Task: estimate the RPBE result for orthorhombic lanthanum indate.
Answer: calculated smallest direct gap 2.64 eV

Q: What does r2SCAN+D3 give for ZnAl2O4 spinel (space group Fd-3m)?
A: The length of lattice vector a is 8.054 Å.
Measurements on it find a = 8.09 Å (spinel).

Q: What does PBE0 give for fcc aluminum?
A: The length of lattice vector a is 4.012 Å.
Measurements on it find a = 4.05 Å (fcc, 298 K, X-ray diffraction).

Task: estimate the optB88-vdW result for Cs2MgGe3Se8 (space group P212121).
Answer: length of lattice vector a 7.708 Å, unit cell dimension b 12.603 Å and c-axis length 18.009 Å
Experimentally, Cs2MgGe3Se8 (P212121) has a = 7.663, b = 12.724, c = 17.772 Å (293 K, diffraction, on the paper's own axes).

Task: estimate the r2SCAN+D3 result for CsLu7Se11 (space group Cmce).
Answer: length of lattice vector a 15.812 Å, unit cell dimension b 13.810 Å and c-axis length 19.448 Å
In the lab, it shows a = 15.849, b = 13.858, c = 19.509 Å (293 K, diffraction, on the paper's own axes).

Q: What does DFT (r2SCAN) give for 1T-ZrS2 (space group P-3m1)?
A: The static dielectric constant κ is 30.
When it is measured, the static permittivity is 34.5 (CdI2 type, in the basal plane, 298 K, infrared reflectance).

Q: What does DFT (PBEsol) give for ScNi (space group Pm-3m)?
A: The enthalpy of formation is -0.5 eV per atom.
As measured, ScNi (Pm-3m) has a formation enthalpy of -89.4 kJ/mol (powder, direct synthesis calorimetry).

Task: estimate the LAK result for brownmillerite-type Sr2Co2O5 (space group Ima2).
Answer: volume 14 Å^3/atom
Experimentally, Sr2Co2O5 (Ima2) has a volume of 13.36 Å³/atom (diffraction).